DFT results

r2SCAN with independent particles and HSE06's gap, where absorption reaches 1 per μm gives β-NaFeO2-type LiGaS2 (on the r2SCAN structure) a theoretical optical (excitonic) gap of 4.31 eV. In the lab, it shows a band gap of 4.15 eV (orthorhombic Pna21, single crystal, optical absorption). r2SCANh predicts that TlGaTe2 [I4/mcm] has a theoretical smallest direct gap of 1.27 eV. optB86b-vdW predicts that cubic RbCaF3 has a V/N of 17.7 A^3/atom. Measurements on it find a volume of 17.56 Å³/atom (diffraction). CAM-B3LYP predicts that Zn2MoO4(SeO3) [P21] (on the r2SCAN structure) has a theoretical smallest direct gap of 8.45 eV.